Relaxed structures from a DFT study of vanadium (V, which isn't a vacancy) on Mg's site in MgF2 (P42/mnm)

They can include metastable forms and reference structures, such as a clean host or a free molecule. Learned potentials proposed many of the starting structures, and made any amorphous part.

A periodic cell (F52Mg25V, charge +2, net moment 1 μB), relaxed in DD-RSH-CAM with forces of up to 0.19 eV/Å left:
78
Lattice="9.2388 0 -3.0447 0 4.6194 -9.1341 4.6194 9.2388 0" pbc="T T T"
F 8.383 5.472 -10.79
Mg 6.834 7.018 -10.657
F 10.178 8.294 -10.672
F 10.164 12.947 -10.666
F 8.393 10.093 -10.642
Mg 11.473 11.481 -10.563
F 6.046 6.022 -9.164
F 10.631 6.003 -9.175
F 7.849 7.784 -9.162
F 12.46 12.47 -9.161
V 0.002 4.619 -9.133
Mg 4.642 4.62 -9.138
F 1.268 5.883 -9.137
F 3.168 7.795 -9.144
Mg 9.271 9.167 -9.117
Mg 4.597 9.257 -9.138
F 10.641 10.611 -9.076
F 6.03 10.667 -9.142
F 7.835 12.444 -9.145
Mg 9.238 4.615 -9.02
F 5.48 13 -7.749
F 5.523 3.719 -7.608
F 3.693 5.535 -7.645
F 8.32 5.504 -7.586
Mg 6.924 6.932 -7.604
F 5.508 8.345 -7.644
F 10.161 8.299 -7.592
F 8.374 10.086 -7.614
F 3.7 10.172 -7.631
F 12.97 10.171 -7.632
Mg 7.035 11.461 -7.631
Mg 11.54 11.553 -7.58
Mg 2.395 6.988 -7.539
F 3.188 3.232 -6.135
Mg 4.604 4.647 -6.105
Mg 9.22 4.595 -6.059
F 6.017 6.038 -6.093
F 10.632 5.994 -6.126
F 7.846 7.82 -6.085
F 3.231 7.863 -6.052
Mg 9.259 9.21 -6.073
Mg 4.643 9.262 -6.119
F 6.027 10.677 -6.136
F 7.836 3.18 -6.042
F 10.675 10.626 -6.043
Mg 2.322 2.305 -4.598
F 5.489 3.771 -4.564
F 3.702 5.559 -4.586
Mg 2.312 6.929 -4.567
Mg 6.939 6.925 -4.574
Mg 11.468 6.869 -4.639
F 5.543 8.354 -4.592
F 8.339 10.139 -4.57
Mg 6.827 2.397 -4.548
F 0.893 3.686 -4.546
F 10.163 3.686 -4.547
F 8.355 5.513 -4.535
F 10.17 8.323 -4.533
F 8.383 0.857 -4.429
Mg 4.625 9.242 -3.159
F 3.222 3.247 -3.102
Mg 4.592 4.69 -3.061
F 1.402 1.388 -3.017
F 6.028 1.413 -3.033
F 7.833 3.191 -3.036
Mg 9.266 4.601 -3.04
F 6.014 6.074 -3.016
F 10.695 6.062 -3.034
F 7.817 7.835 -3.014
F 3.232 7.854 -3.003
F 12.595 7.975 -3.041
Mg 9.221 9.238 -3.041
Mg 2.39 2.376 -1.615
F 3.699 0.911 -1.512
F 5.47 3.765 -1.536
F 3.685 5.564 -1.506
Mg 7.028 6.839 -1.521
F 5.48 8.385 -1.388

A periodic cell (F52Mg25V, charge +1, net moment 2 μB), relaxed in DD-RSH-CAM with forces of up to 0.11 eV/Å left:
78
Lattice="9.2388 0 -3.0447 0 4.6194 -9.1341 4.6194 9.2388 0" pbc="T T T"
F 8.355 5.503 -10.694
Mg 6.888 6.97 -10.654
F 10.159 8.317 -10.664
F 10.152 12.951 -10.661
F 8.359 10.12 -10.649
Mg 11.518 11.52 -10.62
F 10.64 6.016 -9.15
V 0.003 4.62 -9.13
Mg 4.632 4.619 -9.136
Mg 9.241 4.617 -9.069
F 1.365 5.979 -9.137
F 6.038 6.024 -9.147
F 3.196 7.816 -9.138
F 7.842 7.811 -9.146
Mg 4.611 9.244 -9.137
Mg 9.256 9.207 -9.127
F 10.645 10.633 -9.116
F 6.021 10.666 -9.137
F 7.824 12.456 -9.139
F 12.457 12.46 -9.145
F 0.889 3.733 -7.65
F 5.522 3.717 -7.611
F 3.707 5.527 -7.628
F 8.331 5.514 -7.597
Mg 6.928 6.932 -7.607
Mg 2.347 6.954 -7.582
F 5.52 8.342 -7.628
F 10.153 8.321 -7.604
F 8.354 10.119 -7.614
F 3.711 10.155 -7.623
F 12.961 10.154 -7.625
Mg 6.98 11.507 -7.616
Mg 11.544 11.551 -7.602
F 3.203 3.22 -6.106
F 7.835 3.197 -6.071
Mg 4.613 4.632 -6.096
Mg 9.233 4.609 -6.071
F 6.023 6.03 -6.091
F 10.641 6.014 -6.101
F 3.221 7.843 -6.078
F 7.84 7.827 -6.087
Mg 4.63 9.248 -6.107
Mg 9.25 9.226 -6.082
F 10.661 10.637 -6.072
F 6.028 10.66 -6.107
Mg 2.319 2.306 -4.576
Mg 6.884 2.35 -4.562
F 0.902 3.703 -4.553
F 5.509 3.738 -4.564
F 10.152 3.702 -4.555
F 3.71 5.537 -4.574
F 8.343 5.516 -4.55
Mg 2.312 6.929 -4.567
Mg 6.935 6.926 -4.572
Mg 11.515 6.903 -4.597
F 5.532 8.343 -4.582
F 10.156 8.331 -4.551
F 8.341 10.141 -4.567
F 12.975 10.123 -4.527
F 3.218 3.225 -3.063
Mg 4.607 4.65 -3.052
Mg 4.622 9.24 -3.111
F 1.406 1.397 -3.033
F 6.039 1.401 -3.039
F 7.842 3.192 -3.041
Mg 9.252 4.613 -3.041
F 6.021 6.047 -3.032
F 10.667 6.041 -3.04
F 3.223 7.842 -3.027
F 7.825 7.833 -3.032
F 12.498 7.878 -3.042
Mg 9.231 9.238 -3.043
Mg 2.346 2.338 -1.558
F 3.711 0.906 -1.517
F 5.504 3.738 -1.529
F 3.704 5.54 -1.514
Mg 6.975 6.888 -1.524
F 5.507 8.356 -1.484

A periodic cell (F52Mg25V, net moment 3 μB), relaxed in DD-RSH-CAM:
78
Lattice="9.2388 0 -3.0447 0 4.6194 -9.1341 4.6194 9.2388 0" pbc="T T T"
F 8.335 10.132 -10.652
Mg 11.529 11.53 -10.651
F 8.316 5.543 -10.58
Mg 6.919 6.935 -10.647
F 10.148 8.334 -10.649
F 10.135 12.948 -10.65
Mg 4.618 4.625 -9.133
Mg 9.239 4.619 -9.103
F 6.012 6.038 -9.127
F 10.654 6.032 -9.132
F 1.458 6.071 -9.134
F 7.823 7.843 -9.127
F 3.236 7.854 -9.134
Mg 9.239 9.229 -9.13
Mg 4.627 9.254 -9.138
F 10.639 10.638 -9.13
F 6.026 10.661 -9.134
F 12.444 12.446 -9.133
F 7.825 12.46 -9.134
F 5.519 3.717 -7.615
F 3.722 5.527 -7.606
F 8.336 5.523 -7.596
Mg 2.332 6.947 -7.607
Mg 6.929 6.93 -7.61
F 5.529 8.344 -7.616
F 10.143 8.331 -7.609
F 3.717 10.142 -7.611
F 8.337 10.138 -7.612
F 12.959 10.144 -7.627
Mg 6.945 11.543 -7.602
Mg 11.545 11.547 -7.613
F 0.927 3.694 -7.534
F 3.231 3.205 -6.081
F 7.82 3.223 -6.095
Mg 4.623 4.621 -6.09
Mg 9.235 4.614 -6.08
F 6.029 6.027 -6.089
F 10.642 6.019 -6.092
F 3.221 7.839 -6.086
F 7.834 7.83 -6.089
Mg 4.628 9.243 -6.098
Mg 9.239 9.237 -6.088
F 6.043 10.634 -6.083
F 10.632 10.653 -6.097
Mg 2.317 2.31 -4.565
Mg 6.918 2.315 -4.576
F 0.904 3.713 -4.551
F 5.526 3.72 -4.566
F 10.146 3.715 -4.567
F 3.72 5.526 -4.568
F 8.334 5.513 -4.562
Mg 2.312 6.929 -4.567
Mg 6.934 6.928 -4.568
Mg 11.531 6.911 -4.571
F 5.527 8.335 -4.582
F 10.141 8.33 -4.572
F 8.343 10.141 -4.563
F 12.936 10.163 -4.645
F 6.04 6.015 -3.051
F 7.851 7.82 -3.051
Mg 4.623 9.238 -3.075
F 1.419 1.411 -3.046
F 6.038 1.398 -3.044
F 3.224 3.22 -3.048
F 7.837 3.196 -3.044
Mg 4.624 4.628 -3.048
Mg 9.236 4.604 -3.04
F 10.627 6.003 -3.044
F 3.209 7.825 -3.046
F 12.405 7.787 -3.043
Mg 9.245 9.232 -3.046
F 5.547 8.315 -1.599
F 3.728 0.909 -1.529
Mg 2.334 2.328 -1.527
F 5.528 3.725 -1.526
F 3.715 5.523 -1.529
Mg 6.944 6.922 -1.531
V 0.002 0 0

A periodic cell (F52Mg25V, charge -1, net moment 4 μB), relaxed in DD-RSH-CAM with forces of up to 0.11 eV/Å left:
78
Lattice="9.2388 0 -3.0447 0 4.6194 -9.1341 4.6194 9.2388 0" pbc="T T T"
F 8.336 10.133 -10.652
Mg 11.528 11.528 -10.65
F 8.315 5.544 -10.576
Mg 6.919 6.935 -10.645
F 10.146 8.333 -10.647
F 10.136 12.949 -10.648
V 0.003 4.62 -9.133
Mg 4.616 4.626 -9.133
Mg 9.238 4.621 -9.103
F 6.01 6.038 -9.122
F 10.656 6.032 -9.129
F 1.458 6.071 -9.134
F 7.822 7.845 -9.122
F 3.237 7.854 -9.133
Mg 9.237 9.231 -9.13
Mg 4.627 9.253 -9.137
F 10.639 10.637 -9.126
F 6.028 10.66 -9.132
F 12.445 12.444 -9.13
F 7.826 12.458 -9.131
F 5.52 3.718 -7.613
F 3.721 5.527 -7.603
F 8.336 5.524 -7.594
Mg 2.332 6.948 -7.607
Mg 6.927 6.931 -7.61
F 5.527 8.344 -7.612
F 10.142 8.331 -7.61
F 3.717 10.142 -7.609
F 8.34 10.138 -7.609
F 12.958 10.143 -7.626
Mg 6.945 11.542 -7.601
Mg 11.545 11.548 -7.612
F 0.928 3.695 -7.531
F 3.231 3.205 -6.08
F 7.82 3.223 -6.097
Mg 4.623 4.621 -6.089
Mg 9.236 4.614 -6.08
F 6.029 6.027 -6.088
F 10.642 6.019 -6.096
F 3.221 7.839 -6.083
F 7.834 7.83 -6.09
Mg 4.627 9.244 -6.097
Mg 9.239 9.236 -6.089
F 6.043 10.634 -6.081
F 10.632 10.652 -6.098
Mg 2.317 2.31 -4.566
Mg 6.918 2.316 -4.577
F 0.904 3.714 -4.552
F 5.523 3.719 -4.57
F 10.146 3.715 -4.569
F 3.721 5.527 -4.568
F 8.336 5.513 -4.566
Mg 2.312 6.929 -4.567
Mg 6.936 6.927 -4.568
Mg 11.53 6.909 -4.572
F 5.528 8.333 -4.584
F 10.142 8.33 -4.576
F 8.343 10.14 -4.565
F 12.935 10.162 -4.647
F 3.223 3.22 -3.052
F 6.041 6.013 -3.056
F 7.853 7.82 -3.056
Mg 4.625 9.237 -3.076
F 1.418 1.413 -3.048
F 6.037 1.399 -3.047
F 7.835 3.198 -3.046
Mg 4.626 4.626 -3.048
Mg 9.236 4.604 -3.041
F 10.626 6.004 -3.044
F 3.207 7.826 -3.049
F 12.405 7.786 -3.044
Mg 9.247 9.231 -3.046
F 5.547 8.313 -1.602
F 3.727 0.908 -1.531
Mg 2.335 2.329 -1.528
F 5.527 3.724 -1.526
F 3.717 5.524 -1.532
Mg 6.944 6.922 -1.533
